DFT results

[r2SCAN] Ca2Ag3 (P-3m1): ρ = 5.128 g/cm³, average nearest-neighbor distance = 2.936 Å, cell parameter a = 4.762 Å, unit cell dimension c = 6.657 Å, average distance from the Ag site to its first coordination shell = 3.035 Å
[r2SCAN] Rh₄As₄SO₃ (Cm, No. 8): ρ = 7.504 g/cm³, average nearest-neighbor distance = 2.034 Å, cell parameter a = 9.060 Å, b = 6.978 Å, unit cell dimension c = 7.115 Å, conventional-cell β = 128.9 deg
[PBEsol] CuTaHf (P4/nmm, No. 129): ρ = 13.96 g/cm³, average nearest-neighbor distance = 2.716 Å, cell parameter a = 3.298 Å, unit cell dimension c = 9.254 Å, mean bond length between the Ta site and its 14 nearest neighbours = 3.041 Å
[r2SCAN] LaGe (lanthanum monogermanide) (Pnma, No. 62): ρ = 6.502 g/cm³, average nearest-neighbor distance = 2.935 Å, cell parameter a = 8.533 Å, b = 4.136 Å, unit cell dimension c = 6.123 Å, mean bond length between the La site and its 7 nearest neighbours = 3.244 Å; vs lab value: a = 8.488, b = 4.128, c = 6.122 Å (on the paper's own axes)
[r2SCAN] AlGa₃SbP₃ (Pm, No. 6): ρ = 4.202 g/cm³, average nearest-neighbor distance = 2.395 Å, cell parameter a = 6.538 Å, b = 3.965 Å, unit cell dimension c = 6.873 Å, conventional-cell β = 90.01 deg
[r2SCAN] In₃PSb₂ (P3m1, No. 156): ρ = 5.361 g/cm³, average nearest-neighbor distance = 2.708 Å, cell parameter a = 4.474 Å, unit cell dimension c = 22.12 Å, mean bond length between the In site and its 4 nearest neighbours = 2.751 Å
[r2SCAN] RuTi₂ (P3̄m1, No. 164): ρ = 7.159 g/cm³, average nearest-neighbor distance = 2.683 Å, cell parameter a = 4.405 Å, unit cell dimension c = 5.432 Å, mean bond length between the Ti site and its 8 nearest neighbours = 2.709 Å
[PBEsol] Zr2LiAu (P4/mmm): ρ = 8.743 g/cm³, average nearest-neighbor distance = 2.952 Å, cell parameter a = 4.175 Å, unit cell dimension c = 4.211 Å, mean bond length between the Li site and its 12 nearest neighbours = 2.960 Å
[r2SCAN] Zn₅S₂SeTe₂ (C2/m, No. 12): ρ = 5.981 g/cm³, average nearest-neighbor distance = 2.514 Å, cell parameter a = 12.94 Å, b = 3.829 Å, unit cell dimension c = 9.497 Å, conventional-cell β = 121.1 deg
[PBEsol] V₃Nb₂HfN₆ (P312, No. 149): ρ = 8.498 g/cm³, average nearest-neighbor distance = 2.116 Å, cell parameter a = 4.955 Å, unit cell dimension c = 5.525 Å, mean bond length between the V site and its 6 nearest neighbours = 2.118 Å
[r2SCAN+D3(BJ)] CaI₂ (calcium diiodide) (R3̄m, No. 166): ρ = 3.985 g/cm³, average nearest-neighbor distance = 3.136 Å, cell parameter a = 4.485 Å, unit cell dimension c = 21.09 Å, mean bond length between the I site and its 3 nearest neighbours = 3.136 Å; vs lab value: CaI2 (hexagonal, P-3m1): density 4 g/cm³
[HSE06] Na4BaSb2 (R-3m): ρ = 3.553 g/cm³, average nearest-neighbor distance = 3.193 Å, cell parameter a = 5.289 Å, unit cell dimension c = 27.37 Å, mean bond length between the Sb site and its 10 nearest neighbours = 3.395 Å
[r2SCAN] Al₃AgAs₂Se₂ (P4̄m2, No. 115): ρ = 4.331 g/cm³, average nearest-neighbor distance = 2.464 Å, cell parameter a = 3.991 Å, unit cell dimension c = 11.95 Å, mean bond length between the Al site and its 4 nearest neighbours = 2.443 Å
[r2SCAN] AcZn2PAs4 (I-42m): ρ = 6.089 g/cm³, average nearest-neighbor distance = 2.465 Å, cell parameter a = 6.745 Å, unit cell dimension c = 8.255 Å, average As nearest-neighbor distance = 2.287 Å
[PBEsol] GaIr₂Ti (Fm3̄m, No. 225): ρ = 14.66 g/cm³, average nearest-neighbor distance = 2.643 Å, cell parameter a = 6.104 Å, mean bond length between the Ti site and its 8 nearest neighbours = 2.643 Å
[r2SCAN] Ta2AsP3 (P1): ρ = 8.887 g/cm³, average nearest-neighbor distance = 2.497 Å, average nearest-neighbor distance around As (CN = 5) = 2.611 Å, average nearest-neighbor distance around P (CN = 5) = 2.604 Å
[r2SCAN+D3(BJ)] WNb₂ZrS₈ (P3m1, No. 156): ρ = 5.009 g/cm³, average nearest-neighbor distance = 2.479 Å, cell parameter a = 3.344 Å, unit cell dimension c = 24.55 Å, mean bond length between the W site and its 6 nearest neighbours = 2.446 Å
[PBEsol] AuCuBa₂O₄ (C2/m, No. 12): ρ = 7.387 g/cm³, average nearest-neighbor distance = 2.104 Å, cell parameter a = 7.303 Å, b = 9.666 Å, unit cell dimension c = 3.816 Å, conventional-cell β = 90.28 deg
[HSE06] CsAg2ScP2O8 (P-3m1): ρ = 4.954 g/cm³, average nearest-neighbor distance = 1.798 Å, cell parameter a = 5.447 Å, unit cell dimension c = 7.614 Å, mean bond length between the Ag site and its 7 nearest neighbours = 2.764 Å
[r2SCAN] ZrTiAs2 (P-3m1): ρ = 6.316 g/cm³, average nearest-neighbor distance = 2.653 Å, cell parameter a = 3.678 Å, unit cell dimension c = 12.97 Å, mean bond length between the As site and its 6 nearest neighbours = 2.672 Å
[r2SCAN] InPd₆Zr (P4/mmm, No. 123): ρ = 10.96 g/cm³, average nearest-neighbor distance = 2.814 Å, cell parameter a = 4.003 Å, unit cell dimension c = 7.985 Å, mean bond length between the Zr site and its 12 nearest neighbours = 2.816 Å
[PBEsol] Sr2Li2HfSe5 (C2/m): ρ = 5.362 g/cm³, average nearest-neighbor distance = 2.650 Å, b = 4.014 Å, unit cell dimension c = 10.09 Å, conventional-cell β = 121.2 deg
[r2SCAN] Ni₄Sr₃BaSi₄ (I4mm, No. 107): ρ = 4.226 g/cm³, average nearest-neighbor distance = 2.598 Å, cell parameter a = 5.690 Å, unit cell dimension c = 18.14 Å, average nearest-neighbor distance around Ba (CN = 13) = 3.633 Å, average nearest-neighbor distance around Sr (CN = 13) = 3.524 Å
[r2SCAN] Hg4BeS4Se (R3m): ρ = 6.998 g/cm³, average nearest-neighbor distance = 2.411 Å, cell parameter a = 4.061 Å, unit cell dimension c = 50.78 Å, mean bond length between the Be site and its 4 nearest neighbours = 2.334 Å
[r2SCAN] ScLuN₂ (Cmmm, No. 65): ρ = 8.333 g/cm³, average nearest-neighbor distance = 2.280 Å, cell parameter a = 4.627 Å, b = 13.84 Å, unit cell dimension c = 4.628 Å, mean bond length between the Lu site and its 6 nearest neighbours = 2.323 Å
[r2SCAN] GaZr₂ (I4/mmm, No. 139): ρ = 6.965 g/cm³, average nearest-neighbor distance = 2.905 Å, cell parameter a = 3.601 Å, unit cell dimension c = 9.272 Å, mean bond length between the Zr site and its 14 nearest neighbours = 3.182 Å
[PBEsol] BiNd₂O₂ (I4/mmm, No. 139): ρ = 8.368 g/cm³, average nearest-neighbor distance = 2.537 Å, cell parameter a = 3.927 Å, unit cell dimension c = 13.63 Å, mean bond length between the Nd site and its 4 nearest neighbours = 2.278 Å; vs lab value: a = 3.993 Å (powder)
[r2SCAN] BaSr2CaSe4 (P2/m): ρ = 4.442 g/cm³, average nearest-neighbor distance = 3.120 Å, cell parameter a = 7.710 Å, b = 4.452 Å, unit cell dimension c = 7.719 Å, conventional-cell β = 109.4 deg
[r2SCAN] defect chalcopyrite CdAl2Te4 (I-4): ρ = 4.856 g/cm³, average nearest-neighbor distance = 2.666 Å, cell parameter a = 6.244 Å, unit cell dimension c = 11.87 Å, mean bond length between the Cd site and its 4 nearest neighbours = 2.844 Å; vs lab value: density 5.1 g/cm³ (defect chalcopyrite, structure assignment uncertain), a = 6.011, c = 12.21 Å (defect chalcopyrite (uncertain), 298 K)
[r2SCAN] GaZnPt₆ (Cmmm, No. 65): ρ = 18.10 g/cm³, average nearest-neighbor distance = 2.747 Å, cell parameter a = 5.612 Å, b = 7.600 Å, unit cell dimension c = 5.617 Å, average nearest-neighbor distance around Zn (CN = 12) = 2.769 Å
[r2SCAN] OsCuLa₂Si₆ (Amm2, No. 38): ρ = 6.452 g/cm³, average nearest-neighbor distance = 2.538 Å, cell parameter a = 6.070 Å, b = 6.092 Å, unit cell dimension c = 9.746 Å, average nearest-neighbor distance around Cu (CN = 5) = 2.424 Å
[HSE06] LuTeF (R-3m): ρ = 7.609 g/cm³, average nearest-neighbor distance = 2.670 Å, cell parameter a = 4.099 Å, unit cell dimension c = 28.94 Å, mean bond length between the Lu site and its 6 nearest neighbours = 2.670 Å